tetragonal SrMoO4, on the r2SCAN structure by r2SCANh => computed least direct gap 5.01 eV
L12 TmIn3 by optB86b-vdW => lattice constant a 4.572 Å [experiment: a = 4.455 Å (diffraction)]
Eu2W3O12 (C2/c) by PBE => formation energy -2.44 eV/atom
nickelphosphide (Ni3P) by BEEF-vdW => isotropic shear modulus 55.2 GPa, isotropic Young's modulus 151 GPa, isotropic Poisson's ratio 0.367, elastic constant C11 244 GPa, elastic constant C12 168 GPa, elastic constant C13 155 GPa
Cs2Hg3S4 (Ibam) by optB86b-vdW => volume 29.2 Å³/atom [experiment: volume 29.19 Å³/atom (293 K, diffraction)]
Sm2Ti2O5S2 (I4/mmm) by PBEsol (remark: 4f levels left out) => computed band gap 0.74 eV [experiment: band gap 2.0 eV]
Y5Sn3 (P63/mcm) by vdW-DF-cx => formation energy -0.83 eV/atom [experiment: formation enthalpy -582.4 kJ/mol, or -0.7545 eV/atom (calorimetry)]
Ni2TaAl (Fm-3m) by rVV10 => lattice constant a 6.013 Å [experiment: a = 5.96 Å]
K4Nb2S11 (Pca2_1) by PBE0 => volume 27.2 Å³/atom [experiment: volume 25.87 Å³/atom (293 K, diffraction)]
spinel MnFe2O4 by HSEsol => computed band gap 1.46 eV [experiment: MnFe2O4 (Fd-3m): optical gap 1.5 eV (nanostructure, 6 nm, diffuse reflectance)]
Cr2GeC MAX phase (P63/mmc) by revPBE+D3 => volume 10.8 Å³/atom
Ag2Nb(S2)(P2S6) (Pnma) by HSE06+D3 => formation energy -0.47 eV/atom